Calculated properties

formula & space group & system & functional & remark & ionization energy [eV] & measured \\
\hline
SrBi2O6 & P-31m & (11-20) surface, 8.4 Å film & PBEsol & - & 6.94 & - \\
ordered Sc$_{0.5}$Al$_{0.5}$N (010) surface & Cm & 10.1 Å film & r2SCAN & - & 4.55 & - \\
4H-SiC (10$\bar{1}$0) surface & P6$_{3}$mc & 10.7 Å film, hydrogen-capped & PBEsol & - & 4.98 & - \\
wurtzite CdSe (10$\bar{1}$0) surface & P6$_{3}$mc & 3.7 Å film & PBEsol & - & 5.61 & CdSe (wurtzite, P63mc): ionisation energy 6.62 eV (photothreshold) \\
Al$_{2}$CO (100) surface & Ima2 & 7.9 Å film & HSE06 & - & 5.38 & - \\
zinc-blende ZnS (110) surface & - & 13.3 Å film & PBEsol & - & 6.03 & ionisation energy 7.5 eV ((110) face, photoemission) \\
α-cristobalite-like CO2 & P41212 & (100) surface, 6.0 Å film & LDA & - & 8.60 & - \\
ordered In$_{0.5}$Ga$_{0.5}$Se & P3m1 & 2D sheet, 1 layer & PBEsol+D3 & doubtful & 5.88 & - \\